DFT results

Within GGA-PBE, a neutral Mo vacancy in MgH2MoO5 [P-1] (36-atom cell) is found to have a mean radial shift ⟨Δr⟩ of the defect's first neighbours (negative if inward) of -0.693 Å and a maximum host-atom displacement Δr$_{max}$ of 1.683 Å.

Experiment gives BN (hexagonal (layered), P63/mmc) a smallest direct gap of 6.42 eV (film, 300 K, photocurrent excitation spectroscopy). Within HSE06@PBE, wurtzite boron nitride(11$\bar{2}$0) surface (d$_{slab}$ = 5.1 Å) is found to have a calculated direct gap E$_{g}$,dir of 5.442 eV.

ScBSe$_{3}$(100) surface [I$\bar{4}$m2] (d$_{slab}$ = 5.4 Å) was studied in GGA-PBEsol, where its specific surface energy equals 0.82 J m⁻².

Experimentally, La2O3 (C-form, Ia-3) has an optical gap of 5.6 eV (film, onset of strong absorption, UV absorption edge). hexagonal lanthanum oxide was studied in HSE, where its calculated direct gap E$_{g}$,dir equals 5.405 eV.

Within GGA-PBE, a slab model of the (100) surface of platinum digermanide (PtGe$_{2}$) (thickness ~12 Å, Al replacing the outermost Ge atoms) is found to have a density of states within about 0.2 eV of the Fermi energy of 0.527 states/eV per atom.

InAl2GaAs3Sb [Cm] was studied in SevenNet-l3i5+D3(BJ) (machine-learned potential), where its longitudinal wave speed c$_{L}$ in a polycrystal equals 4.450 km/s, its polycrystalline shear wave velocity equals 2.287 km/s and its Debye temperature from elastic wave velocities equals 257.6 K.

A neutral missing arsenic atom in molybdenum monoarsenide (MoAs) [P6$_{3}$/mmc] (cell size N$_{atoms}$ = 32) was studied in DFT-LDA, where its density of states within about 0.4 eV of the Fermi energy equals 0.580 states/eV per atom.

Within GGA-PBEsol, a neutral sulfur-on-phosphorus antisite in PbYPS [P4/mmm] (cell size N$_{atoms}$ = 32) is found to have a mean radial shift ⟨Δr⟩ of the defect's first neighbours (negative if inward) of 0.054 Å and a maximum host-atom displacement Δr$_{max}$ of 0.095 Å.

Within r²SCAN, RbCsFCl [P4mm] is found to have a calculated direct gap E$_{g}$,dir of 5.431 eV.

Within HSE06@PBE, beta-NaFeO2-type magnesium silicon nitride(100) surface (d$_{slab}$ = 13.2 Å) is found to have an E$_{vac}$ − E$_{CBM}$ of 2.16 eV.

The (11-20) surface of Pb2SnS2Se [P3m1] (8.5 Å film) was studied in DFT-LDA (remark: doubtful: it includes the strain energy of another functional's geometry), where its specific surface energy equals 0.39 J m⁻².

In the lab, CdCl2 (C19, R-3m) shows a density of 4.047 g/cm³. Within r²SCAN, cadmium chloride (CdCl$_{2}$) [Pnnm] is found to have a unit-cell parameter a of 6.017 Å, a b-axis length of 6.360 Å, a unit-cell edge length c of 3.909 Å, a crystal density of 4.069 g/cm3, an avg. NN distance r$_{NN}$ of 2.621 Å and a minimum interatomic distance of 2.621 Å.

Sn$_{3}$Fe$_{8}$Ti$_{4}$C [Pm$\bar{3}$m] was studied in r²SCAN, where its heat of formation equals 0.21 eV per atom.

A neutral missing phosphorus atom (site 2 of 5) in Nb$_{4}$Ta$_{2}$AsP$_{5}$ [Cm] (vs. pure elements, 36 atoms/cell) was studied in GGA-PBE (remark: doubtful: it includes the strain energy of another functional's geometry), where its E$_{form}$ equals 4.14 eV.

Within r2SCAN+D3(BJ)-ATM, Ti$_{3}$Hf$_{3}$N$_{4}$O$_{6}$ [Amm2] is found to have a calculated widest DOS gap near the Fermi level E$_{F}$ of 2.262 eV and a calculated E$_{gap}$ (HOMO-LUMO) of 2.262 eV.

Within PET-MAD-S 1.6 (machine-learned potential), Sc$_{3}$Y$_{2}$N$_{5}$ [C2/m] is found to have a shear modulus (VRH average) of 138.5 GPa, a Hill-averaged Young's modulus of 323.6 GPa, a Voigt-Reuss-Hill Poisson ratio ν$_{VRH}$ of 0.168, a longitudinal wave speed c$_{L}$ in a polycrystal of 8.334 km/s, a polycrystalline shear wave velocity of 5.263 km/s and a Debye temperature from elastic wave velocities of 738.9 K.